DFT (r2SCAN) run on EuNiSb (#194) finished: volume = 23.7 Å3/atom
DFT (r2SCAN) run on Ca₂Ga₂Mg (#127) finished: volume = 25.4 Å3/atom
DFT (PBE) run on In₂Pt (#140) finished: volume = 21.1 Å3/atom; vs measured: In2Pt (Fm-3m): volume = 21.48 Å³/atom (diffraction)
DFT (r2SCAN) run on Al₃Th (#194) finished: volume = 21.2 Å3/atom
DFT (r2SCAN) run on AsBi₂Pd₆ (#189) finished: volume = 18.1 Å3/atom
DFT (r2SCAN) run on F₆Rb₂Th (#189) finished: volume = 17.4 Å3/atom; vs measured: volume = 17.29 Å³/atom (diffraction)
DFT (r2SCAN) run on indium(I) chloride (InCl) (#8) finished: volume = 30.4 Å3/atom; vs measured: InCl (P213): volume = 29.56 Å³/atom (diffraction)
DFT (r2SCAN) run on cubic lithium sulfide finished: volume = 15.3 Å3/atom; vs measured: volume = 15.62 Å³/atom (diffraction)
optB86b-vdW run on SeTe₂Zr (#11) finished: volume = 27.5 Å3/atom
r2SCAN+rVV10 run on Cu₂RbSi (#65) finished: volume = 23.1 Å3/atom
DFT (r2SCAN) run on YAl3C3 (P-31m) finished: volume = 13.3 Å3/atom
DFT (PBE) run on AlInO₃ (#194) finished: volume = 11.2 Å3/atom
DFT (PBEsol) run on BaO₅Sr₂Ti (#123) finished: volume = 15.1 Å3/atom
DFT (r2SCAN) run on beta1-PdZn finished: volume = 13.9 Å3/atom; vs measured: volume = 14.06 Å³/atom (diffraction)
r2SCAN+rVV10 run on germanium diiodide (GeI₂) (#166) finished: volume = 35.7 Å3/atom; vs measured: GeI2 (P-6m2): volume = 32.94 Å³/atom (diffraction)
DFT (r2SCAN) run on F₁₀Pb₄Zn (#42) finished: volume = 15.5 Å3/atom
DFT (r2SCAN) run on AgCl₄CuZn (#82) finished: volume = 23.8 Å3/atom
DFT (r2SCAN) run on BeCs₃F₅ (#140) finished: volume = 20.5 Å3/atom
rev-vdW-DF2 run on CaI2 (P-3m1) finished: volume = 39.9 Å3/atom
DFT (r2SCAN) run on copper(I) iodide (CuI) (#160) finished: volume = 27.1 Å3/atom; vs measured: CuI (F-43m): volume = 27.74 Å³/atom (diffraction)
DFT (r2SCAN) run on Ce₂Na₃Th (#164) finished: volume = 34.4 Å3/atom
DFT (r2SCAN) run on AuIr₃Ti₂ (#129) finished: volume = 15.3 Å3/atom
DFT (r2SCAN) run on BaAcAl4 (P6/mmm) finished: volume = 29.9 Å3/atom
DFT (r2SCAN) run on CsNaP₄Pd₄ (#38) finished: volume = 22.4 Å3/atom
DFT (r2SCAN) run on IrLuSi₃ (#107) finished: volume = 16.6 Å3/atom
r2SCAN+U run on BaMnO₆Sb (#149) finished: volume = 14.8 Å3/atom
DFT (r2SCAN) run on ordered W₀.₈Mo₀.₂C (#166) finished: volume = 10.4 Å3/atom
r2SCAN+rVV10 run on As₂CdO₈Th (#82) finished: volume = 12.2 Å3/atom
DFT (r2SCAN) run on BiCsO₂ (#15) finished: volume = 24.6 Å3/atom
DFT (r2SCAN) run on fluorite-type Ga₂Pt (#225) finished: volume = 17.4 Å3/atom; vs measured: volume = 17.21 Å³/atom (diffraction)
DFT (r2SCAN) run on AlCaSi (#194) finished: volume = 22.3 Å3/atom
DFT-LDA run on B₂Ir₃Pa (#191) finished: volume = 13.1 Å3/atom